strontium aluminum bismuth oxide (Sr₂AlBiO₆) (space group I4/m) by DFT-HSE06 => cell volume per atom 12.4 Å3/atom
TbPd2Sn (space group Fm-3m) by DFT-PBEsol => cell volume per atom 18.8 Å3/atom [experiment: volume 19.10 Å³/atom (diffraction)]
magnesium gold bismuth telluride (MgAuBiTe₃) (space group P2₁/m) by DFT-PBEsol => cell volume per atom 28.8 Å3/atom
Ti₂WNi intermetallic (space group P4/mmm) by DFT-PBEsol => cell volume per atom 14.4 Å3/atom
CaLaPTe (space group R3m) by DFT-r2SCAN => cell volume per atom 30.1 Å3/atom
Ti₆IrNi intermetallic (space group Pm3̄) by MACE-MPA-0 (machine-learned potential) => cell volume per atom 15.2 Å3/atom
Sb₂S₃ (space group P1̄) by HSE06+D3 => cell volume per atom 28.9 Å3/atom [experiment: Sb2S3 (Pnma): volume 24.33 Å³/atom (225 K, diffraction)]
BaSrPt₂Al₃ intermetallic (space group Cm) by r²SCAN+SOC => cell volume per atom 23.1 Å3/atom
Nb₆ZrV₂Cr₃ intermetallic (space group Cmmm) by DFT-HSE06 => cell volume per atom 15.8 Å3/atom
cobalt nickel antimonide (CoNi₆Sb) (space group P4/mmm) by DFT-r2SCAN => cell volume per atom 11.6 Å3/atom
indium gallium arsenide (In₂GaAs₃) (space group C222₁) by MACE-MPA-0 (machine-learned potential) => cell volume per atom 27.7 Å3/atom
hafnium manganese nitride (Hf₃MnN) (space group Cmcm) by DFT-HSE06 => cell volume per atom 15.6 Å3/atom